First-principles data

1. MgHg2SeTe2 (space group Cm, No. 8), (010)-oriented surface, 4.5-Å-thick slab: HISS+SOC calculated min. direct gap 2.675 eV
2. CaMgS2 (space group Cmcm), (001) surface, 10.9 Å film: PBEsol+D3(BJ) calculated min. direct gap 3.169 eV
3. SrSiV2O8 (space group P-3, No. 147), (10-10)-oriented surface, 9.2-Å-thick slab: HISS calculated min. direct gap 5.400 eV
4. Ca4PbTe5 (space group I4/mmm), (001) surface, 15.8 Å film: HSE06 calculated min. direct gap 1.739 eV
5. Sb2SSe2 (space group R-3m): HSE06+D3 calculated min. direct gap 0.376 eV; vs measured: Sb2SSe2 (alloy, Pnma): band gap 1.25 eV (nanostructure, optical absorption)
6. wolframite-type GaNbO4, (001)-oriented surface, 9.9-Å-thick slab: r2SCAN calculated min. direct gap 3.051 eV
7. BaZnO2 (space group Pna21, No. 33): TM calculated min. direct gap 2.227 eV
8. TiSiC2 (space group P3m1), (11-20) surface, 9.7 Å film: HSE06 calculated min. direct gap 1.748 eV
9. In3GaSe3S (space group Pmc21), sheet, 1 layer: HSE06+D3 calculated min. direct gap 2.531 eV
10. ordered In0.5Ga0.5Sb (space group Pmc21, No. 26), (110)-oriented surface, 11.6-Å-thick slab: HSE06 calculated min. direct gap 1.207 eV; vs measured: bulk In0.5Ga0.5Sb (alloy, F-43m): band gap 0.43 eV
11. Ga3N2P (space group P3m1, No. 156), (11-20)-oriented surface, 10.2-Å-thick slab: LDA calculated min. direct gap 0.258 eV
12. CaTiF6 (space group C2/m), (100) surface, 4.1 Å film: HSEsol calculated min. direct gap 6.830 eV
13. CdInSbSe, thin (11-20)-oriented layer, slab thickness of about 9 Å, indexed in the ordered cell, Sb atoms nearest the surface replaced with P: HSE06 calculated min. direct gap 1.736 eV
14. Li2ZrO3 (space group Cmmm, No. 65), (010)-oriented surface, 19.0-Å-thick slab: HSE06 calculated min. direct gap 5.801 eV; vs measured: bulk Li2ZrO3 (C2/c): smallest direct gap 5.5 eV (powder, UV-vis diffuse reflectance)
15. CaAg2SiSe4 (space group I222, No. 23), (100)-oriented surface, 7.0-Å-thick slab: HISS (remark: doubtful: the cells may differ in a second way, such as a distortion that only some of them made, so their differences needn't come from the stated change) calculated min. direct gap 2.455 eV
16. Rb2MgZn2Se4 (space group C2/m, No. 12), (010)-oriented surface, 4.0-Å-thick slab: HISS calculated min. direct gap 3.285 eV